First-principles data

According to r2SCAN, Ba3Ag2O5 (space group Immm) has a magnetization M of 0.0 Bohr magnetons per atom. According to r2SCAN+U+rVV10, Cs2MnPdCl6 (space group I4/mmm) has an E_form of -1.6 eV per atom. According to PBE, Pb2SnF6 (space group Cmcm) has a magnetization M of 0.0 Bohr magnetons per atom. According to r2SCAN, ThPtAsN (space group P4/nmm) (no spin) has an E_form of -1.1 eV per atom. According to HSE06, NSe2Br3 (space group Fmm2) has a computed Eg (direct) of 2.16 eV. According to r2SCAN+U, paraelectric hexagonal yttrium manganite has an E_form of -3.0 eV per atom. Measurements on TiGe2 (Fddd) find a volume of 15.97 Å³/atom (diffraction). According to r2SCAN, TiSi2-type titanium digermanide has a volume of 16 Å³/atom. According to r2SCAN+rVV10, Nb2PTe2 (space group R-3m) has an E_form of -0.7 eV per atom.